{"formula": "ZnInNO", "sg": "#26", "xc": "r²SCAN", "unit-cell parameter a [Å]": 3.453, "unit cell dimension b [Å]": 5.809, "c [Å]": 5.452}
{"formula": "ZrTaW2C4", "sg": "P21/m", "xc": "r²SCAN", "unit-cell parameter a [Å]": 6.289, "unit cell dimension b [Å]": 3.136, "c [Å]": 9.520, "density [g/cm^3]": 12.77, "mean nearest-neighbor separation [Å]": 2.181, "conventional unit-cell parameter β [deg]": 107.6}
{"formula": "MgAgSb", "sg": "I-4c2", "measured": "a = 9.176, c = 12.696 Å (295 K, powder XRD)", "xc": "GGA-PBEsol", "unit-cell parameter a [Å]": 9.145, "c [Å]": 12.56}
{"formula": "ZrSHBr", "sg": "#160", "xc": "r2SCAN+D3(BJ)", "unit-cell parameter a [Å]": 3.546, "c [Å]": 19.79, "density [g/cm^3]": 4.721, "mean nearest-neighbor separation [Å]": 2.354, "avg. interlayer spacing [Å]": 6.596}